Computed values

formula; symmetry; method; volume [Å³ per atom]; expt.
ZnTe; F-43m; DFT (PBE); 29.9; volume = 28.22 Å³/atom (diffraction)